Computed values

K2Sn2Se5 [C2/c], +2% biaxial strain in the (010) plane
functional: PBEsol
harmonic mean of the directional hole effective masses: 0.958 m_e
elastic strain energy: 3.024 meV atom⁻¹
⟨σ_∥⟩ (tension positive): 0.816 GPa

InB3N4 [P-43m]
functional: revPBE
calculated E_g (direct): 3.432 eV

MnCaN2 [P63/mmc], in the ferromagnetic phase
functional: rSCAN
maximum local spin moment: 3.045 μB

NbTaTiC3 [I4mm], biaxially strained by -0.8% in the (001) plane
functional: CHGNet 0.3.0 (machine-learned potential)
average volume per atom: 11 Å3/atom

GaGe2SbS5 [P3m1]
functional: LDA
heat of formation: -0.4 eV/atom

Ta2O5 [Cmmm], biaxially strained by +1.6% in the (001) plane
functional: HSE06@PBE
calculated E_g (direct): 4.602 eV
expt.: unstrained Ta2O5 (Amm2): band gap 4.0 eV (powder, diffuse reflectance)

wurtzite AlAs, uniaxially strained by -3.6% along [11-20]
functional: HSE06@PBE
calculated E_g: 2.0 eV
expt.: unstrained AlAs (zincblende, F-43m): band gap 2.15 eV (300 K, indirect)

TaRbCs2O8 [I-42m], biaxially strained by +1% in the (001) plane
functional: LDA
unit-cell edge length a: 7.277 Å
length of lattice vector c: 7.644 Å
crystallographic density D_x: 5.416 g/cc
mean nearest-neighbor separation: 1.852 Å
smallest first-neighbour distance of cesium: 2.886 Å
longest center-to-vertex distance in the Cs coordination polyhedron: 3.355 Å

ordered Si2.5Ge0.5C2 [I-4m2], uniaxially strained by +1.5% along [001]
functional: r2SCAN
strain averaged over the two transverse directions: -0.384 %

AgCo [Cmmm]
functional: SevenNet-l3i5 (machine-learned potential)
Voigt–Reuss–Hill shear modulus: 33.45 GPa
VRH-averaged elastic modulus E: 92.95 GPa
Poisson's ratio ν_H in the Hill approximation: 0.389
speed of sound (longitudinal, polycrystalline): 4.398 km s⁻¹
S-wave velocity of the polycrystalline material: 1.873 km s⁻¹
elastic Debye temperature θ_D: 258.4 K

FeBN2 [P-6m2]
functional: rVV10
unit-cell edge length a: 2.827 Å
crystallographic density D_x: 3.501 g/cc
mean nearest-neighbor separation: 1.632 Å

ScBiO3 [P3m1]
functional: B3LYP
calculated E_g (direct): 2.704 eV

Pt4TiBa [F-43m]
functional: PET-OMat-S (machine-learned potential)
remark: without LO-TO splitting
highest Γ-point phonon frequency: 205 cm-1

NiPd3 [Pm-3m], on the lattice of Al3Ni
functional: LDA
electronic density of states near the Fermi level (within about 0.2 eV): 1.903 states/eV per atom
spin polarization near the Fermi level: -51.38 %
maximum local spin moment: 0.773 μB

LaSbRu2O6 [R32]
functional: SCAN
calculated E_g: 0.0 eV

Cd2Nb2O7 [Fd-3m]
functional: PBEsol
K_0: 159 GPa